Calculations on CaVI4 (space group P2/m, No. 10) with HSE06+D3(BJ) yield a largest spin moment on one atom of 2.688 μB. Calculations on BaSrZrTaO6 (space group P4/nmm, No. 129) (+2.25% shear strain between [001] and [110]) with PET-OMat-S (machine-learned potential) yield an energy relative to the unstrained cell of 1.265 meV/atom and a shear stress of 1.256 GPa. Calculations on LiScNiSi (space group F-43m, No. 216) with SCAN yield a formation energy of -0.7 eV per atom. With PBEsol, we obtain for PdAu2Al4 (space group R-3m, No. 166) a volume of 18 Å³ per atom. With PET-OMAD-S+D3(BJ) (machine-learned potential), we obtain for AgCd2GaS4 (space group Pmn21, No. 31) (-1.2% uniaxial strain along [001]) a volume of 22 Å³ per atom. As measured, unstrained AgCd2GaS4 (Pmn21) has a volume of 23.30 Å³/atom (293 K, diffraction). With r²SCAN, we obtain for In2Al3P5 (space group R3m) (+0.75% biaxial strain in the (10-10) plane) an electron effective mass of 0.36 electron masses. Calculations on AgTl5 (space group P4/mmm, No. 123) (on the lattice of AgIn5) with PET-OMAD-S (machine-learned potential) yield a shear modulus (Hill average) of 12.01 GPa, a Young's modulus (Hill average) of 34.06 GPa, an elastic constant C11 of 91.29 GPa, an elastic constant C12 of 54.51 GPa, an elastic constant C13 of 64.55 GPa and an elastic constant C33 of 75.88 GPa. With LDA, we obtain for Pb2I3Br (space group P-3m1, No. 164) (on the lattice of Ba2I3Br) a computed band gap of 0.8 eV. Calculations on Ca2PI (space group P3m1, No. 156) with GW (G₀W₀@PBE) yield a computed band gap of 3.4 eV. With HSE06, we obtain for Pt2In3 (space group P-3m1) (-3% uniaxial strain along [0001]) a density of states within about 0.2 eV of the Fermi level of 0.191 states/eV per atom. With r²SCAN+D3(BJ), we obtain for cinnabar-type mercury selenide (+1.2% shear strain between [11-20] and [1-100]) an electron effective mass of 0.60 electron masses. In experiments on unstrained HgSe (F-43m), the electron mass is 0.03 m_e (density-of-states). Calculations on SeO3 (selenium trioxide) (space group P-421c, No. 114) (at 6 GPa) with LAK yield an electron effective mass of 0.51 electron masses. Calculations on Co3NiGa2 (space group P-3m1, No. 164) with PET-OMat-S (machine-learned potential) (remark: without LO-TO splitting) yield a highest zone-center phonon of 259 cm⁻¹. With MS-B86bl, we obtain for NbWMoS6 (space group P3m1) (remark: doubtful: it includes the strain energy of another functional's geometry) a formation energy of -0.8 eV per atom. Calculations on TiNb15 (space group Pm-3m) with r²SCAN yield a density of states within about 0.4 eV of the Fermi level of 1.410 states/eV per atom. Calculations on Li4H16Sb3PC4O12 (space group P1, No. 1) with r²SCAN+D3(BJ) yield a volume of 11 Å³ per atom. With r²SCANh, we obtain for Li2CeN2 (space group P-3m1, No. 164) a computed band gap of 2.3 eV. Calculations on YbFe2O4 (space group R-3m, No. 166) with rev-vdW-DF2 yield a volume of 12 Å³ per atom. Measurements on it find a volume of 12.33 Å³/atom (diffraction). With PBEsol, we obtain for TaSnSe2 (space group P63/mmc) a volume of 23 Å³ per atom. With SevenNet-l3i5 (machine-learned potential), we obtain for Mn3Cu2Zn3 (space group Immm, No. 71) a shear modulus (Hill average) of 41.84 GPa, a Young's modulus (Hill average) of 111.8 GPa, a Poisson's ratio (Hill average) of 0.336, a longitudinal speed of sound in a polycrystal of 4.686 km/s, a transverse speed of sound in a polycrystal of 2.327 km/s and an elastic Debye temperature of 329.7 K. Calculations on Ti2Cu2Co2ZnAl (space group P-4m2, No. 115) with PBEsol yield a density of states within about 0.2 eV of the Fermi level of 0.910 states/eV per atom, a shear modulus (Hill average) of 61.36 GPa, a Young's modulus (Hill average) of 164.5 GPa, an elastic constant C11 of 280.6 GPa, an elastic constant C12 of 83.00 GPa and an elastic constant C13 of 152.8 GPa. Calculations on Ti2CoNi (space group I4/mmm, No. 139) with PET-OMat-S (machine-learned potential) yield a shear modulus (Hill average) of 39.52 GPa, a Young's modulus (Hill average) of 108.6 GPa, an elastic constant C11 of 177.1 GPa, an elastic constant C12 of 117.5 GPa, an elastic constant C13 of 132.6 GPa and an elastic constant C33 of 174.6 GPa. Calculations on MgTiFe4 (space group F-43m, No. 216) (-0.5% uniaxial strain along [111]) with PBEsol (remark: doubtful) yield a lattice constant a of 6.667 Å, a density of 6.625 g/cm³, a mean distance to the nearest neighbour of 2.483 Å, a shortest distance from Mg to its first shell of neighbours of 2.756 Å, a longest distance from Mg to its first shell of neighbours of 2.890 Å and a mean transverse strain of 0.117 %. With r²SCAN, we obtain for Rb2HfCl4Br2 (space group C2/m, No. 12) (on the lattice of Cs2HfCl4Br2) (remark: doubtful) a hole mass (harmonic mean over directions) of 3.173 m_e.